First-principles data

| compound | space group | system | measured | theory | remark | result |
|---|---|---|---|---|---|---|
| ZnV₂O₆ (zinc metavanadate) | Amm2, No. 38 | - | - | SevenNet-l3i5+D3(BJ) (machine-learned potential) | - | softest optical mode frequency at q = 0 (negative if unstable) 43.82 1/cm |
| orthorhombic ZnSiN2 | Pna21 | - | a = 5.246, b = 6.28, c = 5.022 Å (powder XRD, on the paper's own axes) | r²SCAN | - | a 5.235 angstrom; b-axis length 6.253 angstrom; c-axis length 5.022 angstrom; mass per unit volume 4.908 g cm⁻³; average nearest-neighbor distance 1.812 angstrom; shortest Zn nearest-neighbour distance 2.029 angstrom |
| GeC₂N₄ | Pn-3m, No. 224 | in the unit cell of SiC₂N₄ | - | DD-r2SCANH | - | calculated direct gap Eg,dir 7.862 eV |
| CaLiBi | I4/mmm, No. 139 | - | - | TPSS | doubtful: it includes the strain energy of another functional's geometry | E_f -0.7 eV atom⁻¹ |